With PBE+D3(BJ), we obtain for VSnS3Se [Cm, No. 8] a magnetic moment per atom of 0.12 Bohr magnetons per atom. Calculations on a neutral Ga vacancy in zinc-blende GaAs [F-43m] (32-atom cell) with GGA-PBEsol (remark: doubtful: the moment doesn't fit the electron count, so bands are partly filled on this k-mesh) yield a total magnetic moment per cell of 1.629 μ_B and a highest spin magnetic moment among all atomic sites of 0.084 μ_B. Calculations on Hf3ZrO8 [P-42m] with HSE yield a calculated energy band gap of 6.10 eV. Calculations on V(Te)⁰ (site 3 of 6) in a sheet of Mo4SSeTe6 (24-atom cell) with r²SCAN (remark: doubtful) yield a work function φ of 4.89 eV. Calculations on the (100) surface plane of Ca2CuO2Cl2 [I4/mmm, No. 139] (9.6 Å film) with GGA-PBEsol yield a density of states within about 0.2 eV of the Fermi energy of 0.180 states/eV per atom. With LDA, we obtain for the (001) surface plane of CoSbS [P213, No. 198] (8.6 Å film) (remark: doubtful: the gap is so narrow that the bands may be crossed or inverted) a calculated energy band gap of 0.09 eV. In experiments on bulk CoSbS (Pbca), the band gap is 0.62 eV (single crystal, 10 K, absorption edge in optical conductivity). Calculations on δ-GaSe [P63mc, No. 186] with HSE06@PBE yield a calculated energy band gap of 1.51 eV. In experiments on GaSe (P63mc), the band gap is 3.5 eV (film, 1 layer, 77 K, scanning tunnelling spectroscopy). With HSE, we obtain for polar orthorhombic ZrO2 a calculated lowest direct band-gap energy E_dir of 5.612 eV. When ZrO2 (monoclinic, P21/c) is measured, the smallest direct gap is 5.3 eV (electron energy loss spectroscopy). With RPBE+D4, we obtain for Ga3SeS2 [C2/m, No. 12] a calculated energy band gap of 1.30 eV. Calculations on W substituting for Ta in TaNbO5 [Pm] (under +2.4% of biaxial strain in the (001) plane (on the ordered crystal's own axes), 1 in 4) with GGA-PBEsol yield a lattice parameter along the a axis of 3.931 angstrom, a unit-cell parameter b of 3.945 angstrom, a cell parameter along the c axis of 6.691 angstrom, a ⟨d_NN⟩ (dopant site, 6-fold coordination) of 1.951 angstrom and a relative variation of the volume per atom of -0.259 %. Calculations on the (11-20) surface plane of PbSnSSe [R3m, No. 160] (8.5 Å film) with HSE yield an ionization potential (IP) of 4.88 eV. With GGA-PBE, we obtain for a neutral C interstitial in Ti4CN3 [P4/mmm] (32-atom cell, from the pure elements) a defect formation energy of 5.39 eV.